Computed values

Se2 Sn1(110) surface in I-42d, #122, film thickness 22.3 Å by HSE06@PBE => theoretical energy band gap 2.0 eV; vs experiment: bulk Se2 Sn1 (1T layered hexagonal (trigonal), P-3m1): band gap 1.21 eV (77.6 K, scanning tunneling spectroscopy)
B5 In1 N6 in Cm, #8 by GGA-PBE => theoretical energy band gap 0.7 eV
rock-salt ZnO in Fm-3m, (001) surface, 10.8 Å film by HSE06@PBE => theoretical energy band gap 2.3 eV; vs experiment: bulk ZnO (P63mc): band gap 3.2 eV (bulk)
Ni1 Si2 Ti1(100) surface in Pmn2₁, #31, film thickness 7.6 Å by vdW-DF-cx => theoretical energy band gap 0.0 eV
I2 Pb1 in P6₃mc, #186, two-dimensional (2D) nanosheet, 2L by PBE+D3(BJ) => theoretical energy band gap 2.5 eV; vs experiment: bulk I2 Pb1 (4-layer polytype, P63mc): band gap 2.56 eV (4.2 K)
C4 Mg3 Ru1(100) surface in Immm, #71, film thickness 8.5 Å by r²SCAN+D3(BJ) => theoretical energy band gap 0.0 eV
Al1 Ga2 In1 O6 in R3, #146 by HSE06 hybrid DFT => theoretical energy band gap 4.7 eV
wurtzite SiGe in P63mc, (10-10) surface, 3.4 Å film, hydrogen-capped by GGA-PBE => theoretical energy band gap 1.6 eV; vs experiment: Si0.5Ge0.5 (alloy, amorphous): optical gap 1.45 eV (film, hydrogenated a-Si,Ge:H, about 50 at.% Ge, glow discharge, Tauc plot)
Mn1 V2(0001) surface in P-3m1, #164, film thickness 5.2 Å by DFT-LDA (remark: doubtful) => theoretical energy band gap 0.0 eV
As2 Ga3 P1 in Imm2, #44 by HSE06@PBE => theoretical energy band gap 1.7 eV
Cd1 O4 Zn3 in P3m1, #156 by GGA-PBE => theoretical energy band gap 0.2 eV; vs experiment: Cd1 O4 Zn3 (alloy, P63mc): band gap 2.46 eV (film, near-band-edge luminescence)
Fe1 Li1 N1 in P6₃mc, #186 by GGA-PBE => theoretical energy band gap 0.2 eV